PtTe2 (space group P63mc), sheet, 3 layers
functional: HSE06+D3(BJ)
remark: doubtful
electron work function: 4.30 eV
measured: PtTe2 (1T, P-3m1): work function = 4.65 eV (single crystal, (001) face, ultraviolet photoelectron spectroscopy)

stannite silver zinc tin sulfide, Nb at the Ag position, 1/10 substitution
functional: SCAN+rVV10
remark: doubtful: it includes the strain energy of another functional's geometry
substitutional energy: 0.40 eV

Cu3AsSe4 (space group I-42m), Sc substituting for Cu (site 1 of 2), 1 in 12
functional: DFT (PBEsol)
substitutional energy: -2.26 eV

NbRh (space group Pmma)
functional: DFT (PBEsol)
average volume per atom: 15.4 Å³/atom
measured: volume = 15.25 Å³/atom (diffraction)

hexagonal Ta2Ni3Al (space group P63/mmc)
functional: EAM (force field)
average volume per atom: 13.8 Å³/atom

hexagonal Y4ZnC2Bi (11-20) (space group P-6m2), film 9.1 angstroms in thickness
functional: r2SCAN+SOC
DOS within ~0.2 eV of EF: 0.298 states/eV per atom

cubic IrRhCuSi (space group F-43m), neutral Ir vacancy, simulation box of 32 atoms
functional: HSE06 hybrid DFT
DOS within ~0.4 eV of EF: 0.273 states/eV per atom

MoMn2Al (space group Fm-3m), (110) surface, 8.2 Å film
functional: DFT (PBEsol)
surface energy per unit area: 2.71 J/m^2

hexagonal LaCo3CuC (space group P6/mmm)
functional: r2SCAN meta-GGA
DOS within ~0.4 eV of EF: 0.708 states/eV per atom

Sc3Ti5N8 (space group R-3m), O substituting for N (next to 3 Sc and 3 Ti), 6.25% O
functional: r2SCAN meta-GGA
DOS within ~0.4 eV of EF: 0.370 states/eV per atom

orthorhombic Ba3In2Ge2 (space group Immm)
functional: r2SCAN meta-GGA
average volume per atom: 34.7 Å³/atom

monoclinic PdSiS2Se (space group C2/m), Bi at the Se position, 1/6 substitution
functional: r2SCAN+rVV10
net μ_spin per cell: 1 μ_B
largest on-site spin moment: 0.183 μ_B

orthorhombic Y3Sc2InN6 (0 1 0) (space group Cmmm), film 21.3 angstroms in thickness
functional: DFT (PBEsol)
electron affinity (EA): 3.12 eV

tetragonal Sc3Ir2Cu (1 1 0) (space group P4/mmm), film 8.9 angstroms in thickness
functional: r2SCAN+D3(BJ)+SOC
DOS within ~0.2 eV of EF: 0.640 states/eV per atom

Fr3HBrF (space group C2/m)
functional: HSE06 hybrid DFT
ΔEf: -1.47 eV/atom

tetragonal Mg6VZnO8 (space group P4/mmm), neutral O vacancy (next to 5 Mg and 1 V), pure-element reservoirs, 32-atom supercell
functional: r2SCAN meta-GGA
energy of formation: 6.88 eV